DFT results

With optB88-vdW, we obtain for Ca3WO6 (space group P21/c) a calculated E$_{gap}$ of 3.17 eV. When it is measured, the band gap is 3.6 eV (powder, diffuse reflectance).

With revTPSS, we obtain for orthorhombic Cs$_{2}$MgGe$_{3}$Se$_{8}$ (space group P2$_{1}$2$_{1}$2$_{1}$, #19) a calculated E$_{gap}$ of 1.84 eV. Experiment gives it a band gap of 2.04 eV (orthorhombic).

With CAM-B3LYP, we obtain for alpha-V$_{2}$O$_{5}$ (lattice parameters and atomic positions from r2SCAN+rVV10) a calculated E$_{gap}$ of 6.37 eV. Measurements on it find an optical gap of 2.35 eV (layered bulk V2O5, optical measurement from earlier literature).

With HSE06 with spin-orbit coupling, we obtain for tetragonal PbTiO$_{3}$ (at the r2SCAN geometry) a calculated E$_{gap}$ of 3.04 eV.

With HSE06, we obtain for K2Te (space group Fm-3m) (on the r2SCAN+rVV10 structure) a calculated E$_{gap}$ of 3.00 eV.

Calculations on TlBiS2 (space group R-3m) (on the r2SCAN+rVV10 structure) with HLE17 yield a calculated E$_{gap}$ of 1.08 eV. Measurements on TlBiS2 (R-3m) find a band gap of 0.4 eV.

Calculations on spinel Co$_{3}$S$_{4}$ with PBEsol yield a calculated E$_{gap}$ of 0.00 eV.

Calculations on orthorhombic Ca$_{10}$Ge$_{16}$B$_{6}$O$_{51}$ (space group Pba2, #32) (at the r2SCAN geometry) with G₀W₀@r2SCAN yield a calculated E$_{gap}$ of 6.13 eV.

With PBEsol, we obtain for rhombohedral AgTaO$_{3}$ (space group R3c, #161) a calculated E$_{gap}$ of 1.76 eV.

Calculations on wurtz-stannite AgCd$_{2}$GaS$_{4}$ (at the r2SCAN geometry) with B3LYP yield a calculated E$_{gap}$ of 2.47 eV. Experiment gives AgCd2GaS4 (Pmn21) an optical gap of 2.15 eV (orthorhombic, 300 K).

Calculations on monoclinic Pb$_{2}$NbO$_{2}$(SeO$_{3}$)$_{2}$Cl (space group P2$_{1}$, #4) with HSEsol yield a calculated E$_{gap}$ of 3.57 eV. In the lab, Pb2NbO2(SeO3)2Cl (monoclinic) shows a band gap of 3.67 eV.

With r2SCAN+D4, we obtain for A15 V$_{3}$Sn a calculated E$_{gap}$ of 0.00 eV. As measured, V3Sn (Pm-3n) has a band gap of 0 eV (A15, a metal, no gap).

Calculations on tolbachite (CuCl2) (space group C2/m) with r2SCAN+D3 yield a calculated E$_{gap}$ of 1.14 eV.

Calculations on orthorhombic K$_{2}$PdSe$_{10}$ (space group Pbam, #55) (lattice parameters and atomic positions from r2SCAN+rVV10) with G₀W₀@r2SCAN, plus r2SCAN's shift by spin-orbit coupling yield a calculated E$_{gap}$ of 1.77 eV.

With G₀W₀@r2SCAN, we obtain for monoclinic LiSrBO$_{3}$ (space group P2$_{1}$/c, #14) (at the r2SCAN geometry) a calculated E$_{gap}$ of 7.53 eV. Measurements on LiSrBO3 (P21/c) find an optical gap of 5.81 eV (powder, sol-gel phosphor host, Gd-doped samples studied, diffuse reflectance).

With HSEsol, we obtain for orthorhombic NiSO$_{4}$ (space group Cmcm, #63) a calculated E$_{gap}$ of 4.88 eV.

With r2SCANh, we obtain for tetragonal Na$_{2}$ZnGe$_{2}$Se$_{6}$ (space group I4/mcm, #140) (lattice parameters and atomic positions from r2SCAN+rVV10) a calculated E$_{gap}$ of 2.22 eV. As measured, Na2ZnGe2Se6 (tetragonal) has a band gap of 2.36 eV.

Calculations on tetragonal RbPb$_{2}$Br$_{5}$ (space group I4/mcm, #140) with HSE06, corrected for spin-orbit coupling yield a calculated E$_{gap}$ of 3.31 eV. When RbPb2Br5 (I4/mcm) is measured, the optical gap is 3.51 eV (tetragonal layered, powder, optical absorption spectroscopy).

With DD-RSH-CAM with spin-orbit coupling, we obtain for anosovite-type Ta$_{3}$N$_{5}$ (at the r2SCAN geometry) a calculated E$_{gap}$ of 2.36 eV.

Calculations on pyrite-type ZnS$_{2}$ with HSE06 yield a calculated E$_{gap}$ of 2.51 eV. As measured, ZnS2 (Pa-3) has a band gap of 2.7 eV.

Calculations on wurtzite BeO with PBE0 yield a calculated E$_{gap}$ of 10.39 eV. Experiment gives it a band gap of 10.6 eV (wurtzite).

With optB86b-vdW, we obtain for monoclinic AsSeI (space group P2$_{1}$/c, #14) (remark: it relaxed far from the starting structure) a calculated E$_{gap}$ of 0.98 eV.

Calculations on trigonal CaZn$_{2}$N$_{2}$ (space group P-3m1, #164) (at the r2SCAN geometry) with PBEsol-1/2 yield a calculated E$_{gap}$ of 2.49 eV. Experiment gives it a band gap of 1.9 eV (crystalline CaZn2N2, powder, 300 K, optical absorption).

With evGW0, we obtain for ZnAl2O4 spinel (space group Fd-3m) (on the r2SCAN structure) a calculated E$_{gap}$ of 7.60 eV.

With G₀W₀@r2SCAN, we obtain for Sr-åkermanite (Sr$_{2}$MgSi$_{2}$O$_{7}$) (at the r2SCAN geometry) a calculated E$_{gap}$ of 7.72 eV. Experiment gives it an optical gap of 7.29 eV (powder, 10 K, host exciton peak in synchrotron VUV excitation spectrum).

With an optimally tuned hybrid, we obtain for cubic Li$_{2}$O (space group Fm-3m, #225) (at the r2SCAN geometry) a calculated E$_{gap}$ of 8.40 eV. Measurements on it find an optical gap of 6.6 eV (optical absorption).

Calculations on rock-salt CsF (space group Fm-3m) (on the r2SCAN structure) with PBEsol-1/2 yield a calculated E$_{gap}$ of 9.06 eV. In the lab, it shows a band gap of 9.9 eV (rocksalt).

Calculations on rhombohedral Tl$_{3}$AsSe$_{3}$ (space group R3m, #160) with HSEsol yield a calculated E$_{gap}$ of 0.90 eV. As measured, it has a band gap of 1.3 eV.

Calculations on monoclinic Pb$_{4}$(BO$_{3}$)$_{2}$(SO$_{4}$) (space group P2$_{1}$/c, #14) with HSEsol yield a calculated E$_{gap}$ of 4.14 eV. As measured, Pb4(BO3)2(SO4) (P21/c) has a band gap of 4.03 eV (monoclinic).

With PBE0, we obtain for CdGeP$_{2}$ chalcopyrite (at the r2SCAN geometry) a calculated E$_{gap}$ of 2.29 eV. Measurements on CdGeP2 (I-42d) find a band gap of 1.8 eV (chalcopyrite, 298 K).

Calculations on trigonal TlAgSe$_{2}$ (space group P-31m, #162) with rev-vdW-DF2 yield a calculated E$_{gap}$ of 0.00 eV. When TlAgSe2 (phase not stated) is measured, the band gap is 0.7 eV.

With G₀W₀@HSE06, we obtain for alpha-SrTa$_{2}$O$_{6}$ (at the r2SCAN geometry) a calculated E$_{gap}$ of 5.68 eV. Experimentally, SrTa2O6 (Pnma) has a band gap of 4.4 eV (powder, diffuse-reflection absorption spectroscopy).